DFT results

AgCuPS4 (space group I-4), -1.5% biaxial strain parallel to (001)
functional: DFT-r2SCAN
DOS within ~0.2 eV of E_F: 0.703 states/eV per atom
elastic strain energy: 1.268 meV per atom
mean biaxial stress (tension positive): -0.522 GPa

Bi3SbSeTe5 (space group R3m), P = 1 GPa
functional: HSE06+D3
calculated E_g^dir: 0.644 eV

MgSb2O6 (space group P-31m)
functional: DFT-r2SCAN
average volume per atom: 12 Å³/atom
observed: MgSb2O6 (P42/mnm): volume 10.97 Å³/atom (diffraction)

Fe3Cu5 (space group P2/m), at 8 GPa
functional: EAM (force field)
average volume per atom: 11 Å³/atom

Ga5P2AsSb2 (space group I-4m2)
functional: PET-OMAD-S+D3(BJ) (machine-learned potential)
lowest zone-center optical phonon frequency (negative if imaginary): 43.12 cm^-1

Ni3Ga4O6F6 (space group I-43m)
functional: PBE+U
magnetic moment per atom: 0.1 μB/atom

MgCdBeZnS4 (space group I-4)
functional: PET-OMAD-S (machine-learned potential)
average volume per atom: 20 Å³/atom

SrTi3O7 (space group P2_1/m), under uniaxial strain of -2% in the [100] direction
functional: GW (G0W0 from HSE06)
calculated E_g^dir: 5.074 eV

Ca8Co (space group Fm-3m)
functional: DFT-r2SCAN
average volume per atom: 38 Å³/atom

K2Se5 (space group C2/m), P = 4 GPa
functional: PBE0
calculated bandgap: 1.9 eV

Pd2PTe3 (space group P-3m1)
functional: rev-vdW-DF2
calculated bandgap: 0.0 eV

ordered HgS0.125Se0.875 (space group P3m1), using the Cd8SSe7 cell parameters
functional: PBE0
remark: doubtful: the k-mesh, or the interpolation on it, may be too coarse
calculated E_g^dir: 0.336 eV